Crystal & Space group & measured & Functional & ΔE$_{f}$ [eV/atom] \\
\hline
Li$_{20}$Co$_{11}$O$_{32}$ & No. 5 & - & r²SCAN+U & -1.62 \\
Li4Fe3VO8 & R-3m & - & r²SCAN+U & -2.06 \\
BaSrPtH$_{6}$ & No. 20 & - & r²SCAN & -0.66 \\
Cs$_{2}$AuO$_{2}$Br & No. 63 & - & r²SCAN+rVV10 & -1.27 \\
VCrGeC & No. 186 & - & r²SCAN & -0.28 \\
MnTi$_{3}$N$_{3}$ & No. 123 & - & r²SCAN & -1.61 \\
LiMn2O4 & R-3m & LiMn2O4 (Fd-3m): formation enthalpy = -1381 kJ/mol, or -2.044 eV/atom (298 K) & r²SCAN+U & -2.03 \\
spinel magnesium scandium selenide & - & - & r²SCAN+rVV10 & -1.83 \\
Sr$_{2}$ScTaN$_{4}$ & No. 10 & - & HSE & -1.23 \\
CsCdTl$_{3}$ & No. 129 & - & r²SCAN & -0.10 \\
MgCuGe & No. 129 & - & r²SCAN & -0.20 \\
OsTeS & No. 198 & - & GGA-PBE & -0.13 \\